Simulation summary

## NiAlSi [P4/nmm]
DFT-r2SCAN results
magnetic moment: 0.0 μ_B/atom

## Na3TlBr4 [R-3m]
r2SCAN+rVV10 results
V/N: 28 Å^3/atom

## Heusler ScPd2Sn
DFT-PBE results
V/N: 18 Å^3/atom
expt.: volume 17.19 Å³/atom (diffraction)

## BaHg2ZnSe4 [I222]
r2SCAN+rVV10 results
magnetic moment: 0.0 μ_B/atom

## KBaBiCl6 [P-31c]
DFT-r2SCAN results
mass density: 3.17 g cm⁻³
energy relative to competing phases: 58 meV/atom
E_coh per atom: 3.42 eV/atom

## Hg2SiTe4 [I-4]
DFT-r2SCAN results
V/N: 33 Å^3/atom

## H2S3O4Cl8 [C2]
r2SCAN+D4 results
V/N: 23 Å^3/atom

## GaTeI [P2_1/c]
DFT-PBE results
computed minimum vertical gap between the valence and conduction bands: 1.86 eV

## Cs2HfCl6 [Fm-3m]
an optimally tuned hybrid (PBE-based, with a spin-orbit correction) results
offset of the lowest direct gap above the band gap, calculated with the optimally tuned hybrid: 0.00 eV

## Li4Co3CrO8 [R-3m]
r2SCAN+U results
heat of formation: -1.8 eV/atom

## Cs4MoO5 [I-4]
r2SCAN+rVV10 results
magnetic moment: 0.0 μ_B/atom

## Be2SbO2 [P2_1/c]
r2SCAN+rVV10 results
B0: 56 GPa

## CrVO3 [R3c]
r2SCAN+U results
mass density: 5.05 g cm⁻³

## Ba2Gd2Sn3Te8 [P2]
r2SCAN+rVV10 results
computed bandgap: 1.1 eV

## PbCl2-type BaBrCl [Pnma]
r2SCAN0 results
computed minimum vertical gap between the valence and conduction bands: 7.17 eV
mass density: 4.17 g cm⁻³
energy relative to competing phases: 72 meV/atom
expt.: BaBrCl (Pnma): density 4.5 g/cm³ (Eu-doped)

## MoCrNi2P4 [P-6m2]
DFT-r2SCAN results
occupied Mo d-band center: -3.50 eV

## MgO [Fm-3m]
DFT-HSE06 results
computed minimum vertical gap between the valence and conduction bands: 6.54 eV
expt.: band gap 7.8 eV (rock-salt, approximate)

## LiMnPO4 [Cmcm]
r2SCAN+U results
heat of formation: -2.5 eV/atom

## Ir3TeBr7 [P3m1]
r2SCAN+rVV10 results
magnetic moment: 0.0 μ_B/atom

## orthorhombic AgGaSe2
DFT-PBE results
magnetic moment: 0.0 μ_B/atom

## LaYN2 [R-3m]
DFT-r2SCAN results
mass density: 6.40 g cm⁻³
energy relative to competing phases: 43 meV/atom
E_coh per atom: 6.10 eV/atom

## Ru2ZrIn [Fm-3m]
DFT-PBEsol results
mass density: 10.31 g cm⁻³
DOS at the Fermi level: 1.06 per eV per atom

## MgSe [P4_2/mnm]
DFT-HSE06 results
computed minimum vertical gap between the valence and conduction bands: 3.66 eV
expt.: MgSe (zinc blende, F-43m): band gap 4.05 eV (300 K)

## EuAl(BO3)2 [R-3]
DFT-r2SCAN results
magnetic moment: 0.6 μ_B/atom

## Cs2AuSbCl6 [Fm-3m]
DFT-HSE06 results
computed minimum vertical gap between the valence and conduction bands: 2.28 eV

## NiCuZn3Sb3 [P3m1]
DFT-r2SCAN results
V/N: 20 Å^3/atom

## KZn3Sb2As [P4/nmm]
r2SCAN+rVV10 results
V/N: 25 Å^3/atom

## ordered HgBr0.5Cl0.5 [I4mm]
G0W0 with spin-orbit coupling results
computed bandgap: 3.6 eV

## EuTa2W2C5 [R-3m]
DFT-r2SCAN results
magnetic moment: 0.7 μ_B/atom

## TiTaCo [Fddd]
DFT-PBE results
heat of formation: -0.2 eV/atom

## Li2SrGeO4 [I-42m]
DFT-PBE results
heat of formation: -2.2 eV/atom

## Be3VN3 [P-6m2]
DFT-r2SCAN results
heat of formation: -1.2 eV/atom